DFT results

Fe₄TiGeO₈ (I4̄m2) was studied in PBE+U, where its formation energy equals -2.1 eV/atom. ScMn₂Co₅B₂ (P4/mbm) was studied in PBE, where its formation energy equals -0.2 eV/atom. Within PBE+D3(BJ), MoVS₃Se (P3m1) is found to have a formation energy of -0.9 eV/atom. Within PBE, SnSe₂O₆ (P2₁/c) is found to have a formation energy of -1.1 eV/atom. Within PBEsol, Ba₂HfZrO₆ (Fm3̄m) is found to have a formation energy of -3.4 eV/atom. Within vdW-DF-cx, SrPbO3 (Cmcm) (remark: doubtful: it includes the strain energy of another functional's geometry) is found to have a formation energy of -1.9 eV/atom. In the lab, SrPbO3 (Pnma) shows a formation enthalpy of -949.4 kJ/mol (powder, 298.15 K, isoperibol solution calorimetry in 6M HCl). Within SCAN, TiTa₂Si₆ (C222) (remark: doubtful: it includes the strain energy of another functional's geometry) is found to have a formation energy of -0.5 eV/atom. TiNbO4 (P-4m2) was studied in revPBE (remark: doubtful: it includes the strain energy of another functional's geometry), where its formation energy equals -2.5 eV/atom. Within PET-MAD-S 1.6 (machine-learned potential), Pb₃CGe₂ (Cm) is found to have a formation energy of 0.7 eV/atom. Cd₃CSe (Pmmm) was studied in LDA (remark: doubtful: it includes the strain energy of another functional's geometry), where its formation energy equals 0.6 eV/atom. Within PBE, Sc2CrFeB4 (Pmmn) is found to have a formation energy of -0.4 eV/atom. PdNi₂C₂ (Cmcm) was studied in PBE, where its formation energy equals 0.5 eV/atom. Within optB88-vdW, Sn₃Si₇ (I4̄m2) (remark: doubtful: it includes the strain energy of another functional's geometry) is found to have a formation energy of 0.2 eV/atom. Within PBEsol, SrCaPb₂Se₆ (I4̄2m) is found to have a formation energy of -0.8 eV/atom. Cd₂MgSe₃ (P3m1) was studied in PBE (remark: doubtful: it includes the strain energy of another functional's geometry), where its formation energy equals -0.8 eV/atom. Y₄Fe₁₃B₄ (Cmmm) was studied in PBE, where its formation energy equals 0.0 eV/atom.